When the magnesium hafnium titanium oxide MgHfTiO5 (Amm2) (biaxially strained by -3% in the (100) plane) is calculated with DFT (PBEsol), the volume is 11.8 Å³/atom. When a two-dimensional structure of InBiPBr is calculated with DFT-LDA, the work function is 5.07 eV. When the scandium gallium oxide ScGaO3 (C2/m) is calculated with DFT (PBE), the mean distance from the Sc site to its 6 nearest neighbours is 2.138 Å. We ran DFT (PBE) on Ge3Si3N8 (R3) and found that its shear modulus (Hill average) is 122.1 GPa, its Young's modulus (Hill average) is 308.7 GPa, its elastic constant C11 is 410.6 GPa, its elastic constant C12 is 133.5 GPa and its elastic constant C13 is 104.9 GPa. We ran RPBE on alpha-zirconium monosilicide and found that its volume is 18.0 Å³/atom. Experimentally, it has a volume of 17.41 Å³/atom (diffraction). When Si2CGe (I-42d) is calculated with PET-MAD-S 1.6+D3(BJ) (machine-learned potential), the lowest optical phonon at the zone centre (negative if imaginary) is 163.5 cm⁻¹. When BaSrHfTiO6 (Pmm2) (biaxially strained by -3% in the (001) plane) is calculated with DFT-LDA, the energy relative to the unstrained cell is 30.15 meV/atom and the mean in-plane stress, positive in tension is -12.24 GPa. We ran PBE+D3(BJ) on a two-dimensional structure of BiSbTe3 (in-plane strain: +3.2%, biaxial) and found that its energy relative to the unstrained cell is 14.13 meV/atom and its mean in-plane stress, positive in tension is 2.099 N/m.